First-principles data

GFN1-xTB (tight binding) predicts that Bi substituting for Ta in TaSi4C5 (P3m1) (1 in 4) has a density of states within about 0.4 eV of the Fermi level of 0.195 states/eV per atom.
HSE06 hybrid DFT gives HgCd5S2Se4 (P3, trigonal) an energy of formation of -0.7 eV/atom.
DFT (PBEsol) predicts that Au2Sb (0001) (P63/mmc, hexagonal) (slab thickness = 8.6 Å) has a work function of 4.8 eV.
r²SCAN+D3(BJ)+SOC gives As_S (site 4 of 4) in WNbTa2S8 (Pmm2, orthorhombic) (substituted fraction x = 1/32) a density of states within about 0.4 eV of the Fermi level of 0.501 states/eV per atom.
optB88-vdW predicts that AgRuScY (110) (P4mm, tetragonal) (slab thickness = 4.7 Å) has a work function of 3.1 eV.
DFT (PBEsol) predicts that Cu_Ir in AlCoIrTi (F-43m, cubic) (substituted fraction x = 1/8) has a density of states within about 0.4 eV of the Fermi level of 0.505 states/eV per atom, a net spin moment of the cell of 5.986 μB and a largest spin moment on one atom of 0.913 μB.
r2SCAN meta-GGA predicts that WTa4C5 (001) (I4/mmm, tetragonal) (slab thickness = 11.0 Å) has a density of states within about 0.2 eV of the Fermi level of 0.336 states/eV per atom.
MGGAC gives Au_Hg in ordered Mg0.75Hg0.25Se (Pmn21, orthorhombic) (substituted fraction x = 1/4) a net spin moment of the cell of 0.994 μB and a largest spin moment on one atom of 0.325 μB.
r²SCAN+SOC predicts that Heusler InAu2Y (Fm-3m, cubic) has a density of states within about 0.2 eV of the Fermi level of 0.381 states/eV per atom and a mean Fermi velocity of 8.758 10⁵ m/s.
MS-B86bl predicts that Ga2Cu3Au6 (P-1, triclinic) has a density of states within about 0.4 eV of the Fermi level of 0.291 states/eV per atom.
r2SCAN meta-GGA predicts that neutral V_Ir (site 2 of 3) in Ir5Ta3 (Cmmm, orthorhombic) (32-atom supercell) has a density of states within about 0.4 eV of the Fermi level of 0.613 states/eV per atom.
r2SCAN meta-GGA predicts that HgCs2ClBr3 (100) (Immm, orthorhombic) (slab thickness = 5.4 Å) has an ionization energy of 5.8 eV.
r2SCAN meta-GGA predicts that NiCoCr16 (C2/m, monoclinic) (remark: doubtful) has a volume of 11 Å³/atom.
DFT (PBEsol) predicts that Ru3Co5Ni2 (Amm2, orthorhombic) has a volume of 11 Å³/atom.
r²SCAN+rVV10 predicts that neutral V_In (next to 3 P and 1 Sb) in In4P2AsSb (P3m1, trigonal) (32-atom supercell) (remark: doubtful: the moment doesn't fit the electron count, so bands are partly filled on this k-mesh) has a net spin moment of the cell of 1.172 μB and a largest spin moment on one atom of 0.225 μB.
HSE06 hybrid DFT predicts that Hf3NbAg4Ge8 (I4mm) has a density of states within about 0.4 eV of the Fermi level of 0.250 states/eV per atom.
DFT (PBEsol) predicts that RuTi3 (110) (Fm-3m, cubic) (slab thickness = 8.8 Å) has a net moment of 0.1 μB/atom.
AM05 gives GaCuMn (11-20) (P-6m2, hexagonal) (slab thickness = 4.1 Å) a net moment of 1.1 μB/atom.
HSE06 hybrid DFT gives Al3Ni4Hf (R-3m, rhombohedral) a density of states within about 0.4 eV of the Fermi level of 0.373 states/eV per atom.
DFT (PBEsol) predicts that neutral V_Sr in Ga3Co2Sr (Cmcm, orthorhombic) (24-atom cell, μ_i = μ_i(pure element)) has a defect formation energy of 2.1 eV.
WC gives neutral V_Ta (site 1 of 2) in Ta2ScLuO8 (P2, monoclinic) (24-atom supercell) a net spin moment of the cell of 1 μB and a largest spin moment on one atom of 0.153 μB.
r2SCAN meta-GGA predicts that YNi2Ge (P63/mmc) has a lattice constant a of 4.052 Å, a lattice constant c of 9.130 Å, a density of 7.137 g/cm³, a mean distance to the nearest neighbour of 2.503 Å and a shortest distance between two atoms of 2.399 Å.
PBEsol+DMFT predicts that the (001) surface of TiMoSi (Pnma) (12.0 Å film) has a largest lasting moment of a d shell in the paramagnet of 0.166 μB, a largest instantaneous moment of a d shell of 1.774 μB and a mass enhancement of the quasiparticles of 1.141.
HISS gives AgY5 (110) (P4/mmm, tetragonal) (slab thickness = 10.0 Å) a work function of 2.8 eV.
HISS gives PtSn4-type Sn4Ir (010) (slab thickness = 23.0 Å) a computed band gap of 0.0 eV. In the lab, bulk Sn4Ir (I41/acd) shows a band gap of 0 eV (a metal, no gap).
rVV10 gives a sheet of CaThBr6 (Pmma) (2 layers) (remark: doubtful: the cell may not be fully relaxed) a computed band gap of 2.1 eV.
DFT-LDA predicts that a sheet of Nb2Pt2SeS3Te4 has an energy of formation of -0.4 eV/atom.
r2SCAN meta-GGA gives Cu2Rh4B3 (Amm2, orthorhombic) a density of states within about 0.4 eV of the Fermi level of 0.291 states/eV per atom.
r²SCAN+SOC gives ZrCu3 (P63/mmc) (remark: doubtful: it includes the strain energy of another functional's geometry) an energy of formation of -0.1 eV/atom.
HSE06 hybrid DFT predicts that Cu4Ag (I4/mmm, tetragonal) has a density of states within about 0.2 eV of the Fermi level of 0.230 states/eV per atom.
optPBE-vdW predicts that Zn_Al (site 3 of 3) in Al8RhY2 (P4/mmm, tetragonal) (12.5% Zn-doped) has a density of states within about 0.4 eV of the Fermi level of 0.301 states/eV per atom.
SevenNet-0 (machine-learned potential) predicts that TlLi2AsSe2S2 (Fmm2, orthorhombic) (remark: doubtful: it relaxed to a cell whose proportions differ from the given one's by over 8%) has an energy of formation of -0.6 eV/atom.